LaSe in Fm-3m, on the lattice of LaS
functional: r²SCAN
electron-phonon coupling constant λ: 0.400
electrons' mean free path at 300 K: 7.654 nm
observed: unstrained LaSe (Fm-3m): electron–phonon coupling constant 0.42 (by McMillan's formula, quoted in Table S2 with specific-heat data)

body-centered cubic Li, I-43d starting geometry
functional: r²SCAN
electron-phonon coupling constant λ: 0.431
electrons' mean free path at 300 K: 12.92 nm
observed: Li (phase not stated): electron–phonon coupling constant 0.45 (point-contact (transport-like) lambda, free-electron model, point-contact spectroscopy)

W
functional: GGA-PBEsol
remark: doubtful
electron-phonon coupling constant λ: 0.299
observed: electron–phonon coupling constant 0.28 (bulk value)

B1 HfN, at 4.5 GPa
functional: r²SCAN
electron-phonon coupling constant λ: 0.923
electrons' mean free path at 300 K: 4.654 nm

NaTl-type LiCd in Fd-3m
functional: r²SCAN
electron-phonon coupling constant λ: 0.409
electrons' mean free path at 300 K: 13.05 nm

orthorhombic MoB
functional: GGA-PBEsol
electron-phonon coupling constant λ: 0.562
electrons' mean free path at 300 K: 6.397 nm

Mo, sheared by +2.25% between the [110] and [001] axes
functional: GGA-PBEsol
electron-phonon coupling constant λ: 0.432
electrons' mean free path at 300 K: 12.61 nm
observed: Mo (bcc, Im-3m): electron–phonon coupling constant 0.41 (by McMillan's formula, Coulomb pseudopotential taken as 0.13)

L12 TiPd3 in Pm-3m
functional: GGA-PBEsol
electron-phonon coupling constant λ: 0.067
electrons' mean free path at 300 K: 43.46 nm

rock-salt ZrN in Fm-3m, at 8 GPa
functional: GGA-PBEsol
electron-phonon coupling constant λ: 0.653
electrons' mean free path at 300 K: 6.760 nm
observed: ZrN (Fm-3m) at ambient pressure: electron–phonon coupling constant 0.6266 (by McMillan's formula)

CsCl-type MgRh in Pm-3m
functional: GGA-PBEsol
remark: doubtful
electron-phonon coupling constant λ: 0.190

WC-type NbN, -2% (11-20) biaxial strain
functional: GGA-PBEsol
remark: doubtful
electron-phonon coupling constant λ: 0.115
electrons' mean free path at 300 K: 22.97 nm
observed: unstrained NbN (phase not stated): electron–phonon coupling constant 0.95 (femtosecond pump-probe reflectivity)

Na in Im-3m, at 2 GPa
functional: GGA-PBEsol
electron-phonon coupling constant λ: 0.112
electrons' mean free path at 300 K: 70.05 nm
observed: Na (Im-3m) at ambient pressure: electron–phonon coupling constant 0.16 (recommended thermodynamic lambda)

orthorhombic OsB2, +2.4% biaxial strain parallel to (010), zero out-of-plane strain
functional: GGA-PBEsol
electron-phonon coupling constant λ: 0.493
electrons' mean free path at 300 K: 6.114 nm
observed: unstrained OsB2 (orthorhombic, Pmmn): electron–phonon coupling constant 0.41 (ceramic, by McMillan's formula, heat capacity and Tc)

Ag
functional: GGA-PBEsol
electron-phonon coupling constant λ: 0.122
electrons' mean free path at 300 K: 52.49 nm
observed: electron–phonon coupling constant 0.13 (recommended thermodynamic lambda)

Ir, at 2.5 GPa
functional: GGA-PBEsol
electron-phonon coupling constant λ: 0.389
electrons' mean free path at 300 K: 9.397 nm
observed: Ir (Fm-3m) at ambient pressure: electron–phonon coupling constant 0.34 (by McMillan's formula, inverted McMillan formula from Tc and the Debye temperature)

AlB2-type ScB2, sheared by +1.5% between the [11-20] and [0001] axes
functional: r²SCAN
electron-phonon coupling constant λ: 0.320
electrons' mean free path at 300 K: 13.42 nm

fcc Ca in Fm-3m, at 0.5 GPa
functional: GGA-PBEsol
electron-phonon coupling constant λ: 0.159
electrons' mean free path at 300 K: 14.86 nm

V in Im-3m, +0.5% (001) biaxial strain
functional: GGA-PBEsol
remark: doubtful
electron-phonon coupling constant λ: 1.561
observed: unstrained V (Im-3m): electron–phonon coupling constant 0.6 (empirical, from tunnelling or Tc measurements)

kotulskite (PdTe) in P63/mmc
functional: GGA-PBEsol
remark: doubtful
electron-phonon coupling constant λ: 0.636
observed: electron–phonon coupling constant 0.7 (polycrystal, by McMillan's formula, McMillan formula from Tc and a Debye temperature of 200 K)

B19 WIr, -0.75% (001) biaxial strain
functional: GGA-PBEsol
electron-phonon coupling constant λ: 0.426
electrons' mean free path at 300 K: 8.617 nm

fluorite-type CoSi2 in Fm-3m, at 8 GPa
functional: GGA-PBEsol
electron-phonon coupling constant λ: 0.355
electrons' mean free path at 300 K: 11.97 nm

3R-CaSi2 in R-3m, +2.4% uniaxial deformation along [1-100]
functional: r²SCAN
remark: doubtful
electron-phonon coupling constant λ: 0.148
electrons' mean free path at 300 K: 16.67 nm

rock-salt TiC in Fm-3m
functional: r²SCAN
electron-phonon coupling constant λ: 0.208
electrons' mean free path at 300 K: 23.18 nm

NaCl-type YS
functional: r²SCAN
electron-phonon coupling constant λ: 0.744
electrons' mean free path at 300 K: 4.009 nm